Simulation summary

| Crystal | Space group | System | Theory | Result | lab value |
|---|---|---|---|---|---|
| rock-salt lithium chloride | Fm3̄m | - | r2SCAN | calculated band gap 7.5 eV | band gap 9.5 eV (approximate, exciton absorption not clearly separated, optical absorption) |
| dicalcium ruthenate | Cmce | - | SevenNet-0 (machine-learned potential) | enthalpy of formation -2.1 eV/atom | - |
| Cd1 Hg1 Se2 | P4̄m2 | -3% biaxial strain in the (001) plane | LDA | E_strained − E_unstrained 6.359 meV/atom; ⟨σ_∥⟩ (tension positive) -1.246 GPa | - |
| As1 Bi1 Na2 S6 Sn1 | P3 | - | LDA | calculated band gap 0.8 eV | - |
| Pt2Pd2GeSi3 | Pm | at 10 GPa | r2SCAN | calculated band gap 0.0 eV | - |
| manganese monosulfide | R3̄m | - | PBEsol | hole effective mass m_h* harmonically averaged over directions 0.215 m₀; maximum spin magnetic moment on a single atom 3.936 μB | MnS (α, Fm-3m): ordered moment 5 μB (for Mn, 4.2 K) |
| AuCo3In4 | P3m1 | - | PBEsol | density of states within about 0.2 eV of the Fermi energy 0.894 states/eV per atom; spin polarization around the Fermi energy -50.42 %; maximum spin magnetic moment on a single atom 1.614 μB | - |
| AsSbSTe2 | R3m | - | PET-MAD-S 1.6+D3(BJ) (machine-learned potential) | frequency of the lowest Γ-point optical mode (negative values denote imaginary frequencies) 26.88 1/cm | - |
| LaScO3 | P3m1 | on the lattice of LaLuO3 | HSE06 | calculated band gap 5.0 eV | unstrained LaScO3 (Pnma): band gap 6.0 eV (onset of optical conductivity) |
| hafnium titanate | P2₁/m | - | PBEsol | a-axis lattice constant 5.255 Å; lattice constant b 3.355 Å; lattice parameter c 7.428 Å; theoretical density 7.591 g/cm³; average nearest-neighbour interatomic distance 1.976 Å; angle between the a and c axes of the conventional cell 104.1 deg | HfTiO4 (Pbcn): density 7.21 g/cm³ |
| K2Na2GeSe4 | Fddd | - | SevenNet-l3i5+D3(BJ) (machine-learned potential) | cell volume per atom 30 Å³ per atom | - |
| Hf3 S8 Ti1 | P3̄m1 | - | rVV10 | hole effective mass m_h* harmonically averaged over directions 0.754 m₀ | - |